| Formula | Symmetry | Method | Computed bandgap [eV] | experimental value |
|---|---|---|---|---|
| CaTi2SnO6 | Pmm2 | HSE06 | 3.12 | - |
| CuMg2InSe4 | Pmn2_1 | HSE06 | 1.89 | - |
| Al2Sn2O7 | C2/c | HSE06 | 3.99 | - |
| Cu2MgSiTe4 | I-42m | an optimally tuned hybrid with spin-orbit coupling | 1.66 | - |
| Ag2GaAlTe4 | I-4 | HSE06 | 1.59 | - |
| B20 RhSi | P2_13 | PBEsol | 0.00 | - |
| Sr2LaN2 | R-3m | r2SCAN | 0.00 | - |
| Ba2Ti11O24 | P1 | DD-r²SCANH with spin-orbit coupling | 4.87 | - |
| Sr2ZnGe2O7 | P-421m | an optimally tuned hybrid with spin-orbit coupling | 6.31 | band gap 4.31 eV (powder, 295 K, diffuse reflectance) |
| RbLiO | Pnma | rev-vdW-DF2 | 2.40 | - |
| RbAs | P2_12_12_1 | HSE06 | 1.29 | - |
| SrZnSnSe4 | Ama2 | an optimally tuned hybrid with spin-orbit coupling | 3.11 | SrZnSnSe4 (orthorhombic): band gap 2.14 eV |